Computed values

formula & space group & case & experimental value & functional & remark & result \\
\hline
ScCoC2 & P4/nmm & - & - & r2SCAN & - & formation energy from the elements -0.3 eV per atom \\
La₃Pd₃Sn₂ & #63 & - & - & r2SCAN & the magnetic order is undecided & largest site-resolved magnetic moment 0.08 μB; saturation magnetic polarisation J_s 0.04 T; absolute spin polarisation at the Fermi level 18 % \\
B2 TiCo(221) surface & - & - & - & r2SCAN & - & E_vac − E_F 3.6 eV \\
W₆Al₄Ge₃Si₄ & #139 & - & - & r2SCAN & - & ρ 10.40 g/cm3; energy relative to competing phases 79 meV per atom; atomization energy per atom 5.54 eV per atom; DOS at E_F 0.40 per eV per atom \\
LaYO3 & R-3 & - & - & HSE06 & - & volume 17 Å^3/atom \\
NdZnSbO & #129 & - & - & HSE06 & 4f levels left out & calculated E_g^dir 0.86 eV \\
NaNb₃O₈ (sodium triniobate) & #11 & - & NaNb3O8 (Pmmn): volume 14.05 Å³/atom (diffraction) & r2SCANh & - & volume 15 Å^3/atom \\
A15 Mo₃Sn(211) surface & #223 & - & - & PBEsol & - & surface energy 2.5 J/m² \\
Cs2NaGaAs2 & Ibam & (010) surface & - & band alignment in G0W0 (on r2SCAN's bands) & - & IP (G0W0) 2.37 eV; E_vac − E_CBM (G_0W_0) 0.21 eV \\
willemite-type zinc orthogermanate & - & - & volume 13.41 Å³/atom (diffraction) & r2SCAN+rVV10 & - & volume 13 Å^3/atom \\
Cs₂SnTeSe₂ & #12 & - & - & r2SCAN+rVV10 & - & ρ 4.35 g/cm3; energy relative to competing phases 14 meV per atom; atomization energy per atom 3.18 eV per atom \\
Rh₅InAs₂ & #55 & - & - & r2SCAN+rVV10 & - & formation energy from the elements -0.3 eV per atom \\
KZnHTe & P63mc & - & - & r2SCAN+rVV10 & - & magnetic moment per atom 0.0 μ_B/atom \\
BaHgSe₂ & #26 & - & - & r2SCAN+rVV10 & - & ρ 6.64 g/cm3; energy relative to competing phases -15 meV per atom; atomization energy per atom 3.46 eV per atom \\
RbBr (rubidium bromide) & #63 & - & RbBr (Fm-3m): cohesive energy 3.05 eV per atom; RbBr (face-centred cubic, Fm-3m): density 3.35 g/cm³ & r2SCAN+rVV10 & - & ρ 3.76 g/cm3; energy relative to competing phases 19 meV per atom; atomization energy per atom 3.12 eV per atom \\
KTmZrSe₄ & #2 & - & - & r2SCAN+rVV10 & - & volume 30 Å^3/atom \\
GdMo₅O₈ & #14 & - & - & r2SCAN+U & - & largest site-resolved magnetic moment 6.87 μB; saturation magnetic polarisation J_s 0.00 T; E(lowest non-FM order) − E(FM) -269 meV per magnetic atom \\
Na₄CaOs₃O₁₂ & #143 & - & - & r2SCAN & - & volume 12 Å^3/atom \\
rhombohedral germanium(II) selenide & - & - & GeSe (Pnma): formation enthalpy -50.3 kJ/mol, or -0.261 eV/atom (298.15 K, fluorine combustion calorimetry) & PBEsol & - & formation energy from the elements -0.2 eV per atom \\
Be₈(SeO₅)(SeO₄)₇ & #1 & - & - & r2SCAN & - & magnetic moment per atom 0.0 μ_B/atom \\
Cs₂Ca₂BiSb & #11 & - & - & HSE06 & - & calculated energy band gap 2.0 eV \\
Pd₂GaSn₃(101̄7) surface & #166 & - & - & r2SCAN & - & E_vac − E_F 4.4 eV \\
CaIr₂Ge₂ & #139 & - & - & r2SCAN & - & bulk modulus B 131 GPa \\
BeCo23O24 & Cm & - & - & r2SCAN+U & - & formation energy from the elements -1.3 eV per atom \\